Compound; Space group; Case; observed; Functional; Remark; Result
YScInN₃; Cmmm, no. 65; -; -; rSCAN; -; mean electron mass 0.14 m_e
HfCo₂; Fd3̄m, no. 227; -; -; PBE; doubtful; net moment 0.4 μB/atom
Nb₄AsP₃; Cc, no. 9; Cc site ordering, fraction of unlike pairs = 38%; -; PBE; -; volume 16 Å³/atom
GeSn₅N₈; I4̄, no. 82; -; -; LDA; doubtful; energy of formation 0.0 eV/atom
rhombohedral bismuth selenide; -; -; bulk modulus 32.9 GPa (powder, equation-of-state fit); MACE-MPA-0+D3(BJ) (machine-learned potential); -; bulk modulus 38 GPa
InGa₃O₆; R3, no. 146; +2.4% strain along [0001], no Poisson relaxation; In0.5Ga1.5O3 (alloy, monoclinic beta-Ga2O3 type (dominant), C2/m): band gap 4.55 eV (film); HSE06@PBE; -; calculated smallest direct gap 3.293 eV
Li₂AlBZrO₆; R3m, no. 160; -; -; r2SCAN; doubtful: it includes the strain energy of another functional's geometry; energy of formation -2.7 eV/atom
TiMg; Pm-3m; -; -; PBE; -; volume 19 Å³/atom
Cu₂InAlO₄; P3̄m1, no. 164; -; -; MACE-MPA-0 (machine-learned potential); -; volume 12 Å³/atom
KCuMoN₂; P4̄m2, no. 115; -1.5% strain along [100], no Poisson relaxation; -; PBE; -; "mean distance to the nearest neighbour 2.198 Å; shortest distance from Cu to its first shell of neighbours 2.040 Å; longest distance from Cu to its first shell of neighbours 2.054 Å"
Sc₂InGaS₆; R3, no. 146; -; -; PBEsol; doubtful: it includes the strain energy of another functional's geometry; energy of formation -1.2 eV/atom
LaY₄N₅; R3̄m, no. 166; under biaxial strain of +1% in the (0001) plane; -; r2SCAN; -; "energy relative to the unstrained cell 3.264 meV/atom; mean in-plane stress, positive in tension 3.346 GPa"